DFT-LDA gives trigonal Au2In6Sn (space group P-3m1, No. 164) (33% unlike-species pairs, P-3m1 ordering) a calculated band gap of 0.00 eV.

GW (G₀W₀@PBE) predicts that cubic strontium zirconate (space group Pm-3m, No. 221) has a calculated band gap of 4.92 eV.

optB88-vdW predicts that Ni (space group Fm-3m) has a calculated band gap of 0.00 eV. Experimentally, it has a band gap of 0 eV (a metal, no gap).

GW (G₀W₀@PBE) predicts that hexagonal hafnium silicate (space group P-6m2, No. 187) has a calculated band gap of 7.07 eV. In the lab, HfSiO4 (amorphous) shows a band gap of 6.0 eV.

r2SCAN+SOC predicts that monoclinic Sn2STe (space group Pm, No. 6) has a calculated band gap of 0.00 eV.

GW (G₀W₀@PBEsol) predicts that trigonal GaAlN2 (space group P3m1, No. 156) has a calculated band gap of 4.08 eV.

r2SCAN+rVV10 gives CoAgCu2 (space group P4/mmm) a calculated band gap of 0.00 eV.

DFT-LDA gives orthorhombic Fe2PtPd (space group Cmmm, No. 65) (P = 2 GPa) a calculated band gap of 0.00 eV.